Computed values

According to r2SCAN+rVV10, a neutral vacant zirconium site (Va_Zr) (site 3 of 3) in Zr3NbN4 in I4/mmm, no. 139 (32 atoms per supercell, pure elements as reference) (remark: doubtful: it includes the strain energy of another functional's geometry) has an E_form of 3.11 eV.

At the PET-OMat-S (machine-learned potential) level, BaCdSbF in P4/nmm, no. 129 shows an average volume per atom of 26.8 Å3/atom. Measurements on it find a volume of 25.53 Å³/atom (200 K, diffraction).

At the DFT-PBEsol level, the (11-20) surface plane of ordered SnSe0.5Te0.5 in R-3m, no. 166 (film 4.3 angstroms in thickness) shows an E_surf of 0.25 J m⁻².

According to DFT-PBE, Ge5C in I-4m2 has a near-Fermi-level density of states (DOS, window half-width ≈ 0.4 eV) of 0.118 states/eV per atom.

At the DFT-PBEsol level, a neutral Mg vacancy in MgBeZn2S4 in R3m (32-atom cell, from the pure elements) shows an E_form of 5.21 eV.

According to DFT-PBE, BaAu2PbO4 in C2/m has a formation energy of -1.05 eV/atom.

According to rev-vdW-DF2, the (1 0 0) surface plane of β-BaCu2S2 (film 5.8 angstroms in thickness) (remark: doubtful: the gap is so narrow that the bands may be crossed or inverted) has a calculated bandgap energy of 0.03 eV. In experiments on bulk BaCu2S2 (α, Pnma), the band gap is 2.3 eV.

At the HSEsol level, a sheet of HfZrSnSe2S4 (remark: doubtful) shows an IP of 6.60 eV.

According to DFT-PBEsol, the (1 1 0) surface plane of magnesium tungstate in I41/amd, no. 141 (film 4.8 angstroms in thickness) has an IP of 7.40 eV.

At the DFT (LDA) level, an atomically thin sheet of Cr2ICl2Br3 shows a CBM effective mass of 2.08 m_0.

According to DFT-r2SCAN, Co in Fm-3m has a near-Fermi-level density of states (DOS, window half-width ≈ 0.4 eV) of 0.741 states/eV per atom, a spin polarisation in the vicinity of the Fermi level of -66.15 % and a maximum local spin moment of 1.875 Bohr magnetons. Experiment gives Co (cubic close-packed (fcc), nanocrystalline, Fm-3m) an ordered moment of 1.8 μB (film, 21.6 nm, for Co, 300 K, SQUID magnetometry).

At the PET-OMat-S+D3(BJ) (machine-learned potential) level, ordered Sn0.75Ge0.25Se2 in P-3m1, no. 164 shows a formation energy of -0.31 eV/atom.